Computed values

Within r²SCAN, tetragonal lead(II) zirconate (space group P4mm) (constrained to the PbSnO3 lattice) is found to have a mean nearest-neighbour (NN) spacing of 2.121 Å and a ⟨d⟩ from the Zr site to its 6 NNs of 2.063 Å. tetragonal MnRb2H4 (space group I4/mmm) was studied in PBEsol+SOC (remark: not the ground state), where its net magnetization equals 0.61 Bohr magnetons per atom. A7 P (space group R-3m) (+0.5% uniaxial strain along [1-100]) was studied in rev-vdW-DF2, where its average volume per atom equals 16.2 Å³/atom. Experiment gives unstrained P (Cmce) a volume of 19.03 Å³/atom (293 K, diffraction). monoclinic IrSnSr2O6 (space group C2/m) was studied in r²SCAN, where its electronic density of states near the Fermi level (within about 0.2 eV) equals 0.277 states/eV per atom, its spin polarization ratio near the Fermi energy equals -86.12 %, its shear modulus (VRH average) equals 51.64 GPa, its Young's modulus E in the Hill approximation equals 140.8 GPa, its largest local magnetic moment (spin contribution) equals 0.528 Bohr magnetons and its ν_VRH equals 0.364.